Simulation summary

## Zr5Si3 in I4/mcm
r2SCAN results
shear modulus: 61 GPa
Young's modulus: 158 GPa
observed: Zr5Si3 (P63/mcm): Young's modulus 220 GPa

## Al1 Cu5 Pt4 in P-1
r2SCAN results
shear modulus: 63 GPa
Young's modulus: 171 GPa

## Mn3 Ni1 in P63/mmc
r2SCAN results
shear modulus: 65 GPa
Young's modulus: 164 GPa

## Bi3 Ho10 In3 in P-62m
r2SCAN+rVV10 results
shear modulus: 44 GPa
Young's modulus: 109 GPa

## Ca4 N4 Ru1 in P-1
r2SCAN results
shear modulus: 51 GPa
Young's modulus: 130 GPa

## O1 Re1 Sc3 in C2/m
r2SCAN results
shear modulus: 75 GPa
Young's modulus: 188 GPa

## Ca2 Nd1 O6 Ta1 in P21
r2SCAN results
shear modulus: 68 GPa
Young's modulus: 176 GPa

## Co1 Hf2 In1 in C2/m
r2SCAN results
shear modulus: 49 GPa
Young's modulus: 129 GPa

## Al1 Fe1 Sc1 in Amm2
r2SCAN results
shear modulus: 70 GPa
Young's modulus: 170 GPa

## Cr2 Ru1 in Fd-3m
PBEsol results
shear modulus: 136 GPa
Young's modulus: 354 GPa

## CuZn5 in P-62m
r2SCAN+rVV10 results
shear modulus: 65 GPa
Young's modulus: 165 GPa

## C1 Ga1 Zr3 in Pm-3m
r2SCAN results
shear modulus: 82 GPa
Young's modulus: 207 GPa

## B1 Be2 F1 O3 in R-3c
r2SCAN results
shear modulus: 57 GPa
Young's modulus: 149 GPa

## Cs1 Nd3 Se4 in P63/mmc
r2SCAN+rVV10 results
shear modulus: 25 GPa
Young's modulus: 64 GPa

## H8 K2 N4 Zn1 in P-1
r2SCAN+rVV10 results
shear modulus: 7 GPa
Young's modulus: 18 GPa

## X2-Sc2SiO5
r2SCAN results
shear modulus: 70 GPa
Young's modulus: 178 GPa

## RePd in P4/mmm
r2SCAN results
shear modulus: 129 GPa
Young's modulus: 339 GPa

## B2 C6 Ca1 in P6/mmm
r2SCAN+rVV10 results
shear modulus: 82 GPa
Young's modulus: 207 GPa

## BaSi2O5 in Pnma
r2SCAN results
shear modulus: 36 GPa
Young's modulus: 90 GPa

## α-Mg3Bi2 in P-3m1
r2SCAN results
shear modulus: 17 GPa
Young's modulus: 45 GPa
observed: shear modulus 13.4 GPa (resonant ultrasound spectroscopy), Young's modulus 36 GPa (by resonant ultrasound spectroscopy)

## Cu1 Hf1 Mn1 S4 in Imma
r2SCAN results
shear modulus: 34 GPa
Young's modulus: 89 GPa

## Al3 As2 Cu1 Te2 in P-4m2
r2SCAN+rVV10 results
shear modulus: 34 GPa
Young's modulus: 87 GPa

## Ag1 As1 Se2 in R-3m
r2SCAN+rVV10 results
shear modulus: 28 GPa
Young's modulus: 76 GPa

## O3 Tc1 Tl1 in Pm-3m
r2SCAN results
shear modulus: 98 GPa
Young's modulus: 253 GPa

## Ge1 Mg1 Na2 Te4 in I-42m
r2SCAN results
shear modulus: 6 GPa
Young's modulus: 17 GPa

## Ba2CaCuV2F14 in C2/c
r2SCAN+U results
shear modulus: 29 GPa
Young's modulus: 75 GPa

## ordered GaSb0.125As0.875 in P-42m
r2SCAN+rVV10 results
shear modulus: 46 GPa
Young's modulus: 113 GPa

## B-Ta2O5
r2SCAN+rVV10 results
shear modulus: 79 GPa
Young's modulus: 199 GPa
observed: Ta2O5 (amorphous): Young's modulus 140 GPa (film); Ta2O5 (phase not stated): shear modulus 58 GPa (effective C44 of textured sputtered film, surface acoustic waves)

## Si5 Y3 in P-62c
r2SCAN results
shear modulus: 65 GPa
Young's modulus: 156 GPa

## Cs1 O2 Sm1 in P63/mmc
r2SCAN results
shear modulus: 40 GPa
Young's modulus: 102 GPa

## Sc3TiN4 in Pm-3m
r2SCAN results
shear modulus: 183 GPa
Young's modulus: 435 GPa

## Cd1 Cu2 S3 Si1 Te1 in Pmn21
r2SCAN results
shear modulus: 28 GPa
Young's modulus: 73 GPa